DFT-PBEsol run on CrB-type VB finished: average volume per atom = 8.9 A^3/atom [experiment: volume 9.43 Å³/atom (diffraction)]
DFT-HSE06 run on In₆AsSb₅ in P1̄, point defect Si(Sb) (site 3 of 3), site fraction 1/10 finished: ΔE_sub = 1.16 eV
r2SCAN+SOC run on Al₆Zr₅Hf in Ima2, well-separated dopants finished: D(E) averaged from about 0.4 eV below to about 0.4 eV above EF = 0.687 states/eV per atom
DFT-r2SCAN run on In3Te2 in R-3m, (11-20) surface, 6.5 Å film (remark: doubtful: it includes the strain energy of another functional's geometry) finished: specific surface energy = 0.29 J m⁻²